compound & symmetry & case & functional & computed band gap [eV] & expt. \\
\hline
Sn$_2$GeSiO$_8$ & No. 35 & - & PBE & 1.15 & - \\
Al$_4$Ga$_3$PAs$_6$ & No. 8 & (100)-plane biaxial strain: +2% & AM05 & 0.90 & - \\
Ti$_2$N$_2$IBr & No. 25 & - & PBE+D3(BJ) & 0.00 & - \\
TiSi3O8 & C2 & - & PBE & 4.36 & - \\
PbCl$_2$ & No. 225 & uniaxial strain ∥ [110]: +3%, transverse dimensions constant & HSE06 & 4.36 & PbCl2 (Pnma): band gap 4.86 eV (probably a direct gap, at an unstated temperature, from optical spectra, on microcrystals embedded in NaCl) \\
In4P3As & Cm & +1% biaxial strain in the (001) plane & HSE06@PBE & 0.88 & - \\
VTa$_3$C$_4$ & No. 47 & - & r2SCAN & 0.00 & - \\
Ge$_7$SeTe$_6$ & No. 146 & - & SCAN & 0.54 & - \\